At the r2SCAN level, (CO$_2$)(TeF$_6$) in P2/m shows an electronic contribution to the dielectric constant from r2SCAN of 2.00.
As measured, SiC (P63mc) has a volume of 10.34 Å³/atom (diffraction). According to r²SCANh, 2H-SiC in P6$_3$mc has an atomic volume of 10.3 Å^3/atom.
Experiment gives CdS (hexagonal, P63mc) a shear modulus of 15 GPa (polycrystal, 293 K) and a Young's modulus of 42 GPa (polycrystal, 293 K). According to r²SCAN+rVV10, CdS in C2/m has a shear modulus G of 12 GPa and a Young's modulus E of 34 GPa.
According to r2SCAN, Ni$_2$PtGa in P4/mmm has an E$_{form}$ of -0.39 eV atom⁻¹.
According to r2SCAN, CuSc23Se24S24 in P1 has an atomic volume of 21.6 Å^3/atom.
At the HSE06 level, RbCa2Th2Ti4VO16 in C2/c shows a theoretical electronic band gap of 1.45 eV.
At the r2SCAN level, Sc$_4$NbC$_4$I in R$\bar{3}$m shows an atomic volume of 14.7 Å^3/atom.
At the r²SCAN+rVV10 level, Ge$_9$As in R3m shows an E$_{form}$ of 0.01 eV atom⁻¹.
According to r2SCAN, CaRuAl$_2$ in Cmcm has a shear modulus G of 30 GPa and a Young's modulus E of 77 GPa.
At the r2SCAN level, Lu3Mg2GaGe2O12 in P1 shows an E$_{form}$ of -2.85 eV atom⁻¹.
According to r2SCAN, Cu$_5$AuGa$_2$Al$_4$O$_{12}$ in P2/m has an E$_{form}$ of -1.99 eV atom⁻¹.
At the r2SCAN level, the (102) surface of CeTaC2 in Pnma shows a vacuum work function of 2.91 eV.
At the r²SCAN+U+rVV10 level, Mg3NiO4 in Pm-3m shows a net magnetization of 0.00 μB per atom.
According to r2SCAN, a (100) slab of TiIrO$_4$ in Cmmm has a molecular H$_2$ adsorption energy (DFT, r2SCAN) of -0.18 eV.
At the r²SCAN, against HSE06's band edges level, H in an interstitial position in CaIn$_2$P$_2$ in R$\bar{3}$m shows an E$_C$ − E$_D$ of 0.66 eV, an acceptor ionization energy of 0.42 eV, a distance of the deepest charge transition level from the closer band edge of 0.42 eV and a formation energy of interstitial H⁺ with the Fermi level at the valence band maximum of 1.43 eV.
According to r2SCAN, a (110) slab of CoGe$_2$ in I4/mcm has a surface energy of 0.92 J m-2.
At the r2SCAN level, ReGe$_2$ in I4/mmm shows a shear modulus G of 97 GPa and a Young's modulus E of 248 GPa.
At the r2SCAN level, Hf3Ru2Pb2 in I4/mmm shows a net magnetization of 0.00 μB per atom.
According to RPBE, a (01$\bar{1}$2) slab of Sc$_4$Ti$_3$WN$_8$ in R$\bar{3}$m has a RPBE adsorption energy of O of -1.36 eV, a RPBE E$_{ad}$(OH) of -0.97 eV and a difference in adsorption energy (O minus OH) calculated with the RPBE functional of -0.39 eV.
According to r2SCAN, a (10$\bar{1}$7) slab of Ta$_6$WFe$_6$ in R$\bar{3}$m has a surface energy of 3.09 J m-2.
Experimentally, ZnMoO4 (P-1) has an optical gap of 3.96 eV (roughly, as the cut-off of a 2 mm thickness, at an unstated temperature, by optical transmission, on a single crystal). According to HSE06, triclinic ZnMoO$_4$ has a theoretical smallest direct band-gap energy E$_g$,dir of 5.17 eV.
At the r2SCAN level, Co$_2$Rh in Cmcm shows a mass per unit volume of 10.20 g/cm3, a formation energy ΔE$_{cp}$ relative to the most competing phases of 34 meV per atom, an E$_{coh}$ per atom of 4.95 eV atom⁻¹ and a DOS at the Fermi level of 0.79 per eV per atom.
At the r²SCAN+rVV10 level, NaBi$_4$S$_7$ in R$\bar{3}$m shows a shear modulus G of 16 GPa and a Young's modulus E of 43 GPa.
According to r2SCAN, AgPbZn2(AsO4)3 in C2/c has a mass per unit volume of 5.70 g/cm3, a formation energy ΔE$_{cp}$ relative to the most competing phases of 38 meV per atom and an E$_{coh}$ per atom of 3.97 eV atom⁻¹.
At the HSE06 level, Ag$_2$Ga$_2$SeS$_3$ in C2 shows a theoretical smallest direct band-gap energy E$_g$,dir of 2.06 eV.
At the r²SCAN+rVV10 level, CuNbF$_8$ in P2/c (remark: the magnetic order is undecided) shows a largest site-resolved magnetic moment of 1.21 Bohr magnetons, a saturation magnetization of 0.18 T and an energy of the lowest non-ferromagnetic order relative to the ferromagnetic state of 0.0 meV per magnetic atom.
According to r²SCAN+rVV10, Li$_8$Cd$_4$InSn$_2$SbTe$_{16}$ in Pm has an incompressibility of 27 GPa.
At the r2SCAN level, a (101) slab of BeGaAl$_2$GeN$_5$ in C222$_1$ shows a valence band maximum below the vacuum level of 5.84 eV.
At the r2SCAN level, RuPtSn$_2$ in P$\bar{3}$m1 shows a theoretical electronic band gap of 0.00 eV.
According to r2SCAN, a (10$\bar{1}$4) slab of PdAg in R$\bar{3}$m has a surface energy of 1.20 J m-2.
When In0.2Al0.8N (alloy, P63mc) is measured, the band gap is 4.24 eV (film, along c, 300 K, spectroscopic ellipsometry). At the HSE06 level, ordered In$_{0.2}$Al$_{0.8}$N in P2$_1$ shows a theoretical smallest direct band-gap energy E$_g$,dir of 4.17 eV.
According to HSE06, CuHgBe$_2$GaTe$_5$ in C2 has a theoretical electronic band gap of 1.51 eV.